hcp osmium by DFT-LDA → atomic volume 14 Å^3/atom; vs observed: volume 13.99 Å³/atom (diffraction)
InBr3 (space group C2/m) by optB88-vdW → cell parameter a 6.792 Å, b-axis lattice constant 11.758 Å, unit-cell parameter c 6.705 Å, β 109.27 °; vs observed: a = 6.646, b = 11.641, c = 6.633 Å (diffraction, on the paper's own axes)
Ag7AsS6 (space group P213) by HSE06 hybrid DFT → calculated energy gap 1.6 eV
layered perovskite strontium pyroniobate (space group No. 36) by r2SCAN+D3 → calculated energy gap 3.2 eV; vs observed: band gap 3.9 eV (layered perovskite)
L21 Cu2MnIn by DFT-LDA → heat of formation 0.2 eV/atom
hexagonal lanthanum oxysulfide by r2SCAN+D3 → atomic volume 20 Å^3/atom; vs observed: volume 19.70 Å³/atom (diffraction)
diamond cubic Si (space group Fd-3m) by r2SCAN+D3 (remark: of the electrons alone, at long wavelengths) → index of refraction 3.42, birefringence δ 0.000; vs observed: refractive index 3.45 (diamond, 298 K)
Zn2In2S5 (space group No. 160), on the r2SCAN+rVV10 structure by LC-ωPBE → calculated energy gap 5.3 eV; vs observed: band gap 2.65 eV (IIIa, 77 K, direct, E perpendicular to c, reflection)
zinc blende silver(I) iodide by revPBE → heat of formation -0.3 eV/atom; vs observed: formation enthalpy -14.91 kcal/mol (zinc blende (γ))
La3CuGeSe7 (space group P63) by AM05 → cell parameter a 10.665 Å, unit-cell parameter c 6.100 Å; vs observed: a = 10.725 Å (hexagonal)
kesterite CZGS (space group No. 82) by r2SCAN0 → calculated energy gap 3.0 eV; vs observed: band gap 2.11 eV (10 K, optical transmission)
c-boron nitride by vdW-DF3-opt2 (remark: without LO-TO splitting) → maximum zone-center phonon frequency (no LO-TO splitting) 1035 cm⁻¹; vs observed: highest zone-centre phonon 1056 cm⁻¹ (zinc blende (cubic), Raman scattering)
beta-CdTeO3 (space group Pnma) by BLYP → calculated direct band gap 2.67 eV
zinc blende cadmium telluride (space group No. 216) by r2SCAN+rVV10 → TO(Γ) frequency 140 cm⁻¹; vs observed: zone-centre TO phonon 147 cm⁻¹ (zinc-blende, 80 K, Raman scattering)
K3CdB5O10 (space group No. 14) by revTPSS (remark: it relaxed far from the starting structure) → heat of formation -2.2 eV/atom
GdC2 (space group I4/mmm) by optB88-vdW (remark: in its own antiferromagnetic order) → magnetization M 0.0 μB/atom
Lu5Si3 (space group No. 193) by AM05 → heat of formation -0.7 eV/atom
ZrTe3O8 (space group No. 206) by r2SCAN meta-GGA → cell parameter a 11.391 Å; vs observed: a = 11.308 Å (293 K, diffraction)
CeIr2 (space group No. 227) by optB88-vdW → magnetization M 0.0 μB/atom
CaI2 (space group P-3m1), on the r2SCAN+rVV10 structure by LC-ωPBE → calculated direct band gap 9.98 eV
terbium manganite (space group No. 62) by LAK (remark: 4f moments left out) → magnetization M 0.8 μB/atom
cubic gallium(III) phosphide by PBE0 → bulk modulus K 89 GPa; vs observed: bulk modulus 88.3 GPa
phenakite (beryllium silicate) by optB86b-vdW → C33 380 GPa, C44 83.7 GPa, C66 87.5 GPa; vs observed: C33 391 GPa, C44 91.4 GPa
rock salt sodium bromide (space group No. 225) by PET-OMat, harmonic, on a structure that the potential relaxed and DFT didn't (remark: without LO-TO splitting) → maximum zone-center phonon frequency (no LO-TO splitting) 121 cm⁻¹; vs observed: NaBr (Fm-3m): highest zone-centre phonon 135 cm⁻¹ (film, far-infrared transmission)
cotunnite-type tin(II) chloride by optB88-vdW → heat of formation -1.3 eV/atom; vs observed: formation enthalpy -338.1 kJ/mol (298 K, EMF measurements)
alpha-InCl (space group P213), on the r2SCAN+rVV10 structure by HSE06 hybrid DFT → calculated direct band gap 2.61 eV
thallium metal (space group No. 194) by HSE06 hybrid DFT → atomic volume 30 Å^3/atom; vs observed: volume 28.04 Å³/atom (5 K, diffraction)
Ba2CoWO6 (space group No. 225) by r2SCAN+D3 → magnetization M 0.3 μB/atom; vs observed: saturation moment per atom 0.21 μB (in a saturating field, 1.6 K, pulsed-field magnetization)
Heusler Ru2MnSi (space group Fm-3m) by r2SCAN+D3 (remark: in its own antiferromagnetic order) → magnetization M 0.0 μB/atom
tongbaite (chrome carbide) by RPBE → heat of formation -0.1 eV/atom; vs observed: formation enthalpy -85.4 kJ/mol (298 K)
lithium aluminum oxide (space group No. 92) by rev-vdW-DF2 → longitudinal sound velocity 7.97 km/s, transverse elastic wave velocity 4.45 km/s, Debye temp. 669 K; vs observed: LiAlO2 (phase not stated): Debye temperature 676 K (calorimetric, low-temperature heat capacity)
thenardite-type cadmium orthosilicate by PBE+D3 → bulk modulus K 118 GPa; vs observed: bulk modulus 119.5 GPa (thenardite structure, high-pressure structure refinement)